DFT results

compound, symmetry, method, remark, result, experiment
MnNiIrAl, "F4̄3m, cubic", DFT (r2SCAN), -, magnetization 1.11 T; degree of spin polarisation at the Fermi energy 56 %, -
Rb2KIrH6, Fm-3m, hybrid DFT (HSE06), -, "calculated direct gap Eg^dir 4.40 eV; calculated band gap in the presence of spin-orbit coupling 3.98 eV; calculated direct gap Eg,dir with spin-orbit coupling included 4.04 eV", -
ScCl₃, "R3̄, rhombohedral", r²SCAN+rVV10, -, Cl NQCC (absolute value) 10.7 MHz; position of the highest-frequency peak in the chlorine NQR spectrum 5.47 MHz, -
CaMnOSe, Pca21, DFT (r2SCAN), -, shortest Mn–O bond length 1.97 Å; shortest Ca–O bond length 2.29 Å; shortest Mn–Se bond length 2.62 Å, -
La2Cu4Ga3Ge, P-4m2, DFT (r2SCAN), -, "CIELAB lightness L* 78; color coordinate a* 1; yellowness (b*) 4; CIE 1976 a,b chroma 4", -
LiAuF2, R-3m, hybrid DFT (HSE06), -, "calculated direct gap Eg^dir 3.54 eV; calculated band gap in the presence of spin-orbit coupling 2.07 eV; calculated direct gap Eg,dir with spin-orbit coupling included 3.19 eV", -
CaLaPdAg, "F4̄3m, cubic", DFT (r2SCAN), -, number of electrons in occupied 4d states per Ag atom 9.8; centre of gravity of the occupied Ag 4d states with respect to the Fermi energy -5.21 eV, -
C₂₀H₂₈N₂O₄, "P1̄, triclinic", r²SCAN+rVV10, -, average net Bader charge per C atom 0.16 e; average net Bader charge per H atom 0.15 e; average net Bader charge per O atom -1.28 e; average net Bader charge per N atom -1.20 e, -
Zr₃CoGe₂, "Pnma, orthorhombic", DFT (r2SCAN), -, Drude plasma frequency 1.65 eV; root mean square (RMS) electron velocity on the Fermi surface 1.84 ×10⁵ m/s; ρλ 36.7 ×10⁻¹⁶ Ω m²; plasma frequency along the direction where it is lowest 1.15 eV; maximum Drude plasma frequency 2.25 eV; product of resistivity and electron mean free path along the most favourable axis 20.9 ×10⁻¹⁶ Ω m², -
SrIn2N2, P63/mmc, DFT (r2SCAN), -, energy above the hull (EAH) 0.0 meV per atom; cohesive energy (E_coh) 3.70 eV atom⁻¹; density 6.52 g/cm³, -
TaMo₁₅, "Pm3̄m, cubic", DFT (r2SCAN), -, Fermi-level DOS including spin-orbit effects 0.45 per eV per atom, -
SrRh₄As₁₂, "Im3̄, cubic", DFT (r2SCAN), -, shortest Rh–As bond length 2.48 Å; shortest Sr–As bond length 3.27 Å, -
Mg₂ZnAl₃, "Cm, monoclinic", DFT (r2SCAN), -, volume-specific absorption cross-section σ_abs/V of a small sphere in H₂O (400–700 nm) 5.7 μm²/μm³; volume-specific absorption cross-section σ_abs/V of a small sphere in H₂O (700–1350 nm) 2.8 μm²/μm³, -
RaHBr, "P4/nmm, tetragonal", r²SCAN+rVV10, -, mh (∥ ab) 5.9 m_e; mh* (∥ c) 0.54 m_e, -
Al9Si2O16(BO3), Cm, DFT (r2SCAN), -, average Bader volume per Al atom 3.4 Å³; average Bader volume per Si atom 2.8 Å³; average Bader volume per B atom 1.6 Å³; average Bader volume per O atom 15.0 Å³, -
C₆H₁₂CuN₄OS₂, "Cc, monoclinic", r²SCAN+rVV10, -, number of electrons in occupied 2p states per N atom 3.8; occupied N 2p band centre relative to the VBM -4.82 eV; number of electrons in occupied 1s states per H atom 0.6; occupied H 1s band centre relative to the VBM -5.96 eV; number of electrons in occupied 3p states per S atom 4.3; occupied S 3p band centre relative to the VBM -2.06 eV, -
MnPtZn2, I4/mmm, DFT (r2SCAN), "metallic, and in good metals electrons carry most of the heat", Pugh's ratio B/G 2.37; P-wave velocity VP 4.51 km s⁻¹; transverse sound velocity 2.35 km s⁻¹; average sound velocity 2.62 km s⁻¹; Debye temperature (ΘD) 323 K; κ_min 0.87 W/m·K, -
CrV₃(PO₄)₆, "R3, rhombohedral", r²SCAN+U, -, VBM offset between the two spin channels 0.75 eV; CBM offset between the two spin channels 0.08 eV, -
U₃Np₂P₂, "C2/m, monoclinic", DFT (r2SCAN), -, net spin moment 0.0 μ_B/atom, -
CaPdPtGe2, P4/nmm, DFT (r2SCAN), -, Pd NQCC (absolute value) 71.5 MHz; position of the highest-frequency peak in the palladium NQR spectrum 21.5 MHz, -
Ba₂TiTe₄, "P2₁/m, monoclinic", r²SCAN+rVV10, -, rigidity modulus 10.8 GPa; elastic modulus 28.5 GPa; Poisson ratio (ν) 0.32; density 5.25 g/cm³; hydrostatic bulk modulus 24.4 GPa; elastic anisotropy (universal index) 3.0, -
Cs2SiTe2S, C2/m, r²SCAN+rVV10, -, elastic stiffness constant C11 21.6 GPa; elastic stiffness constant C12 -0.2 GPa; elastic stiffness constant C13 8.4 GPa; elastic stiffness constant C22 35.5 GPa; elastic stiffness constant C23 2.2 GPa; elastic stiffness constant C33 29.2 GPa, -
MgNi₃C, "Pm3̄m, cubic", DFT (r2SCAN), -, unscreened Drude plasma frequency ħω_p 3.43 eV; ħω of the lowest plasmon 16.39 eV; plasmonic quality factor −ε1/ε2 at 633 nm 0.01; solar absorptance at zero transmittance 46 %; visible light transmittance of a 10 nm film 35 %; interband ε2 averaged over 800–2500 nm 33, "plasma energy = 2.11 eV (polycrystal, 300 K, Drude-Lorentz fit to infrared conductivity)"
Ag2Cl6F, C2/c, r²SCAN+rVV10, -, closest Cl–Cl contact distance 2.02 Å; shortest Ag–F bond length 2.05 Å; shortest Ag–Cl bond length 2.33 Å, -
ZrRuB4, Pbam, DFT (r2SCAN), -, reflectivity (450 nm) 45 %; reflectivity (550 nm) 53 %; reflectivity (633 nm) 51 %; reflectivity (650 nm) 51 %, -
TiTa₅Nb₂, "I4/mmm, tetragonal", DFT (r2SCAN), -, Re εr at 633 nm wavelength -4.7; ε2 at 633 nm 8.3, -
Ga₂Sn, "Fd3̄m, cubic", DFT (r2SCAN), -, number of electrons in occupied 5p states per Sn atom 2.0; centre of gravity of the occupied Sn 5p states with respect to the Fermi energy -3.35 eV, -
Au₃In₂Sn, "P2₁/m, monoclinic", DFT (r2SCAN), -, enthalpy of formation -0.2 eV atom⁻¹, -
SrGa₂, "P6/mmm, hexagonal", DFT (r2SCAN), -, volume-specific absorption cross-section σ_abs/V of a small sphere in H₂O (400–700 nm) 16 μm²/μm³; volume-specific absorption cross-section σ_abs/V of a small sphere in H₂O (700–1350 nm) 4.8 μm²/μm³, -
B2 TmMg, Pm-3m, DFT (r2SCAN), -, elastic stiffness constant C11 61.7 GPa; elastic stiffness constant C12 39.3 GPa; elastic stiffness constant C44 49.8 GPa, -
Cs₂RbV₃F₁₂, "P1̄, triclinic", hybrid DFT (HSE06), -, calculated direct gap Eg^dir 3.34 eV, -
Ti₂MnIr₂AuAl₂, "P4̄m2, tetragonal", DFT (r2SCAN), -, "CIELAB lightness L* 78; color coordinate a* -2; yellowness (b*) -1; CIE 1976 a,b chroma 2", -